{"compound": "NiFe2TcO6", "space_group": "R3", "method": "r2SCAN+U", "calculated bandgap energy [eV]": 1.49}
{"compound": "LiCu₂Si", "space_group": "Fm-3m", "method": "DFT (r2SCAN)", "ΔH_f [eV/atom]": -0.21}
{"compound": "CsSn₂Cl₅", "space_group": "I4/mcm", "method": "DD-r2SCANH with spin-orbit coupling", "calculated bandgap energy [eV]": 4.80}
{"compound": "Pt₃In₇", "space_group": "Im-3m", "method": "DFT (PBE)", "magnetic moment [Bohr magnetons per atom]": 0.00}
{"compound": "Ba5Re3O15Cl", "space_group": "P63cm", "method": "hybrid DFT (HSE06)", "calculated bandgap energy [eV]": 4.22}
{"compound": "LaFe₂O₃N", "space_group": "P6₃22", "method": "DFT (PBE)", "ΔH_f [eV/atom]": -1.52}
{"compound": "RbGaSnTe₄", "space_group": "I222", "method": "r2SCAN+rVV10", "density ρ [g/cc]": 4.82, "ΔE vs. competing phases [meV per atom]": 10, "energy of cohesion [eV/atom]": 3.04}
{"compound": "BaP₃", "space_group": "P2₁/c", "method": "a fit to the RPA's screening (on r2SCAN's bands)", "range-separation parameter of the model dielectric function [Å⁻¹]": 1.23}
{"compound": "CdGaAlTe4", "space_group": "Pc", "method": "DFT (r2SCAN)", "magnetic moment [Bohr magnetons per atom]": 0.00}
{"compound": "NaTl-type LiIn", "system": "compare: mixture", "method": "LDA against the same mixture", "energy above the competing phase assemblage in the local-density approximation [meV per atom]": 11}
{"compound": "VMoF₆", "space_group": "Fm-3m", "method": "r2SCAN+U", "density ρ [g/cc]": 3.41, "ΔE vs. competing phases [meV per atom]": 27}
{"compound": "NaFe₂F₆", "space_group": "C2", "method": "r2SCAN+U", "remark": "the magnetic order is undecided", "magnetic moment [Bohr magnetons per atom]": 0.50}
{"compound": "HfTa₂O₆F₂", "space_group": "Cm", "method": "DFT (r2SCAN)", "clamped-ion permittivity ε_∞ computed with the r2SCAN functional": 4.13}
{"compound": "CrCl2", "space_group": "Pnnm", "lab value": "volume = 23.00 Å³/atom (diffraction)", "method": "r2SCAN+U", "volume [Å^3/atom]": 23.5}
{"compound": "wurtz-stannite Li₂CdSnS₄", "lab value": "band gap = 3.26 eV (powder, diffuse reflectance), optical gap = 3.26 eV (diffuse-reflectance spectroscopy)", "method": "HSEsol", "calculated smallest valence-to-conduction band separation at the same k-point [eV]": 3.05, "calculated band gap with SOC [eV]": 3.03, "density ρ [g/cc]": 3.49, "ΔE vs. competing phases [meV per atom]": -11}
{"compound": "LiAlS2", "space_group": "Pmc21", "method": "r2SCANh", "magnetic moment [Bohr magnetons per atom]": 0.00}
{"compound": "KCrSn₂O₆", "space_group": "P2/m", "method": "r2SCAN+U", "density ρ [g/cc]": 4.51}
{"compound": "USeS", "space_group": "P-62m", "method": "DFT (r2SCAN)", "spin polarization ratio at the Fermi energy (absolute value) [%]": 100}
{"compound": "Na₂Rh(OH)₆", "space_group": "P-1", "method": "r2SCAN+rVV10", "volume [Å^3/atom]": 8.5}
{"compound": "Pb₂Hg₄CdF₁₀", "space_group": "I4/mmm", "method": "G₀W₀@r2SCAN (with r2SCAN's spin-orbit coupling added)", "calculated min. direct gap (G0W0, incl. SOC) [eV]": 4.68, "calculated direct QP gap minus fundamental QP gap (G_0W_0, SOC included) [eV]": 0.74}
{"compound": "fluorite neptunium dioxide", "lab value": "density = 11.11 g/cm³ (cubic)", "method": "DFT (r2SCAN)", "density ρ [g/cc]": 11.17, "energy of cohesion [eV/atom]": 7.04}
{"compound": "La₃AcN₂Te₃", "space_group": "Cm", "method": "r2SCANh", "calculated bandgap energy [eV]": 1.18}
{"compound": "YGaI", "space_group": "P-3m1", "method": "hybrid DFT (HSE06)", "calculated bandgap energy [eV]": 0.00}
{"compound": "LiCoCrO₃(PO₄)", "space_group": "P1", "method": "r2SCAN+U", "remark": "the magnetic order is undecided", "maximum local moment m_max [Bohr magnetons]": 2.56, "saturation magnetization [T]": 0.23, "magnetic energy difference ΔE = E_other − E_FM (lowest-energy other order) [meV per magnetic atom]": -0.3}
{"compound": "RbNaSe", "space_group": "P6₃/mmc", "method": "r2SCAN+rVV10", "volume [Å^3/atom]": 30.8}
{"compound": "Zr3Re3Si2B", "space_group": "P-62m", "method": "DFT (r2SCAN)", "ΔH_f [eV/atom]": -0.73}
{"compound": "TlPaSe3", "space_group": "Pm-3m", "method": "hybrid DFT (HSE06)", "calculated bandgap energy [eV]": 1.65}
{"compound": "KAlSi", "space_group": "Pnma", "method": "LAK", "ΔH_f [eV/atom]": -0.03}
{"compound": "Ta₂Os₄BeSi", "space_group": "P4/mmm", "method": "DFT (r2SCAN)", "volume [Å^3/atom]": 14.2}
{"compound": "AgInSi₂As₄", "space_group": "I-4", "method": "r2SCAN+rVV10", "ΔH_f [eV/atom]": -0.12}
{"compound": "La₄BiO₄Br", "space_group": "Cmmm", "method": "r2SCAN+rVV10", "magnetic moment [Bohr magnetons per atom]": 0.00}
{"compound": "Ni6SnS2", "space_group": "I4mm", "method": "DFT (r2SCAN)", "remark": "the magnetic order is undecided", "maximum local moment m_max [Bohr magnetons]": 0.16, "saturation magnetization [T]": 0.02, "spin polarization ratio at the Fermi energy (absolute value) [%]": 22, "magnetic energy difference ΔE = E_other − E_FM (lowest-energy other order) [meV per magnetic atom]": 0.0}